- TaZrVN3 (space group P-6), on the lattice of TaNbVN3: r2SCAN D(E) averaged from about 0.2 eV below to about 0.2 eV above E_F 0.356 states/eV per atom, intraband plasma frequency ω_p (isotropic average) 3.300 eV, unscreened plasma energy in the basal plane 3.036 eV, Drude plasma frequency for light polarized along c 3.773 eV, (ρλ)_avg over directions 18.86 10⁻¹⁶ Ω m², (ρλ)_ab 24.23 10⁻¹⁶ Ω m²
- Nb4AsP3 (space group C2), +0.75% biaxial strain in the (001) plane: r2SCAN D(E) averaged from about 0.2 eV below to about 0.2 eV above E_F 0.113 states/eV per atom, strain energy per atom 2.428 meV per atom, ⟨σ_∥⟩ (tension positive) 3.083 GPa
- Ge3C (space group P-4m2): optPBE-vdW D(E) averaged from about 0.2 eV below to about 0.2 eV above E_F 0.098 states/eV per atom, polycrystalline shear modulus in the Voigt-Reuss-Hill approximation 62.42 GPa, E_Hill 150.7 GPa, stiffness matrix element C11 163.8 GPa, stiffness matrix element C12 40.74 GPa, stiffness matrix element C13 50.43 GPa
- Sr2IrPtN2 (space group Pmmm): r2SCAN D(E) averaged from about 0.2 eV below to about 0.2 eV above E_F 0.280 states/eV per atom, intraband plasma frequency ω_p (isotropic average) 5.167 eV, (ρλ)_avg over directions 15.45 10⁻¹⁶ Ω m²
- MgAuCuSn (space group F-43m): r2SCAN+rVV10 D(E) averaged from about 0.2 eV below to about 0.2 eV above E_F 0.273 states/eV per atom, average Fermi velocity 9.928 10⁵ m/s, intraband plasma frequency ω_p (isotropic average) 6.340 eV, (ρλ)_avg over directions 13.30 10⁻¹⁶ Ω m²
- AgCu2Pt (space group No. 119): r2SCAN+SOC D(E) averaged from about 0.2 eV below to about 0.2 eV above E_F 0.342 states/eV per atom
- Hf2TiS2Se4 (space group No. 156), -4.5% biaxial strain parallel to (0001), zero out-of-plane strain: r2SCAN+D3(BJ) D(E) averaged from about 0.2 eV below to about 0.2 eV above E_F 0.153 states/eV per atom, strain energy per atom 49.55 meV per atom, ⟨σ_∥⟩ (tension positive) -8.289 GPa
- LaMnSi (space group No. 129): r2SCAN+D3(BJ) D(E) averaged from about 0.2 eV below to about 0.2 eV above E_F 0.540 states/eV per atom, spin polarisation of the electronic states near the Fermi level -76.54 %, highest spin moment of any atom 2.455 μB [measured: ordered moment 3.27 μB (for Mn, at 1.4 K, by neutron diffraction, on a polycrystal)]
- B2 NiAl, +2% strain applied along the [110] axis: optB88-vdW D(E) averaged from about 0.2 eV below to about 0.2 eV above E_F 0.422 states/eV per atom, average Fermi velocity 6.987 10⁵ m/s, strain energy per atom 3.318 meV per atom, σ_uniaxial (tensile > 0) 4.058 GPa
- Sc2Zn (space group Cmcm): LDA D(E) averaged from about 0.2 eV below to about 0.2 eV above E_F 1.083 states/eV per atom
- Ru2FePd5 (space group No. 139): HSE06 (remark: not the ground state) D(E) averaged from about 0.2 eV below to about 0.2 eV above E_F 0.459 states/eV per atom, spin polarisation of the electronic states near the Fermi level -50.85 %, highest spin moment of any atom 3.820 μB
- WIr2Ni (space group I4/mmm): vdW-DF2 D(E) averaged from about 0.2 eV below to about 0.2 eV above E_F 1.000 states/eV per atom, average Fermi velocity 3.259 10⁵ m/s
- Ta3Ru4Cu (space group Pmmm), +4.5% uniaxial strain along [001]: r2SCAN+SOC D(E) averaged from about 0.2 eV below to about 0.2 eV above E_F 0.313 states/eV per atom, strain energy per atom 23.36 meV per atom, σ_uniaxial (tensile > 0) 11.07 GPa
- WPtS3Se (space group No. 8): TM D(E) averaged from about 0.2 eV below to about 0.2 eV above E_F 0.526 states/eV per atom
- Rh5Pd (space group P4/mmm): r2SCAN D(E) averaged from about 0.2 eV below to about 0.2 eV above E_F 1.410 states/eV per atom, intraband plasma frequency ω_p (isotropic average) 7.818 eV, unscreened plasma energy in the basal plane 8.091 eV, Drude plasma frequency for light polarized along c 7.240 eV, (ρλ)_avg over directions 4.161 10⁻¹⁶ Ω m², (ρλ)_ab 3.832 10⁻¹⁶ Ω m²
- IrRh2Zn (space group No. 65): SCAN+rVV10 D(E) averaged from about 0.2 eV below to about 0.2 eV above E_F 0.787 states/eV per atom, average Fermi velocity 4.750 10⁵ m/s